| Compound | Space group | Case | lab value | Functional | Theoretical Eg^dir [eV] |
|---|---|---|---|---|---|
| CsYSnCl6 | P312 | -2.25% biaxial strain in the (0001) plane | - | HSE06 | 4.936 |
| AgBO2 (silver metaborate) | Cc, monoclinic | - | - | M11 | 8.479 |
| α-tin selenide | Pnma, orthorhombic | [100] axis strained uniaxially by -0.8% | unstrained SnSe (orthorhombic, Pnma): smallest direct gap = 1.2 eV (300 K) | SCAN | 1.120 |
| ZnV2O6 (zinc metavanadate) | Amm2, orthorhombic | - | ZnV2O6 (C2/m): smallest direct gap = 2.6 eV (powder, diffuse reflectance) | DD-r²SCANH | 4.523 |
| CaMgAsCl | R-3m, rhombohedral | at p = 3 GPa | - | DD-r²SCANH | 4.085 |
| scheelite strontium tungstate | I41/a, tetragonal | [110] axis strained uniaxially by +0.75% | - | HSE06 | 6.054 |
| double perovskite MgLa2GeO6 | - | at p = 20 GPa | - | GW (G0W0@HSE06) | 6.741 |
| BeSe (beryllium selenide) | P-3m1, trigonal | - | BeSe (zincblende, F-43m): smallest direct gap = 5.5 eV (direct gap at zone centre) | TASK | 5.621 |